First-principles data

| compound | symmetry | system | theory | remark | result | experiment |
|---|---|---|---|---|---|---|
| Bi3Tl5 | I4/mcm | - | CHGNet 0.3.0 (machine-learned potential) | - | V/N 33.8 Å3/atom | - |
| FeMnAs | P-62m | (0001)-plane biaxial strain: -1% | DFT (PBEsol) | - | cell length a 6.143 Å; unit-cell parameter c 3.420 Å; mass density 8.275 g/cm³; mean nearest-neighbour distance 2.379 Å; distance from arsenic to the closest atom in its first coordination shell 2.315 Å; distance from arsenic to the furthest atom in its first coordination sphere 2.530 Å | unstrained FeMnAs (P-62m): a = 6.263, c = 3.544 Å (diffraction) |
| Cu2KSe2 | I4/mmm | - | PW91 | - | electronic DOS in a window of about ±0.2 eV centered on the Fermi energy 0.512 states/eV per atom | - |
| WSSe | - | nanosheet, uniaxial strain ε_xx = +4%, x ∥ shortest lattice vector | vdW-DF-C09 | - | electron effective mass 0.34 m₀ | - |
| CSn3 | P-4m2 | - | DFT (PBEsol) | - | electronic DOS in a window of about ±0.2 eV centered on the Fermi energy 0.358 states/eV per atom; ⟨v_F⟩ 8.165 10⁵ m/s | - |
| Sr2HfZrO6 | Fm-3m | - | DFT (PBE) | - | electron effective mass 0.50 m₀ | - |
| Na7Mn2Sb5 | P21/m | - | DFT (PBE) | - | cell length a 7.232 Å; b lattice parameter 14.05 Å; unit-cell parameter c 8.234 Å; lattice angle β of the conventional cell 115.6 ° | - |
| Ru2GeSi | P21 | -1.6% uniaxial strain along [010] | DFT (PBE) | doubtful: the gap is so narrow that the bands may be crossed or inverted | calculated minimum direct band gap 0.241 eV | unstrained RuSi0.5Ge0.5 (alloy, P213): band gap 0.2 eV (electrical transport) |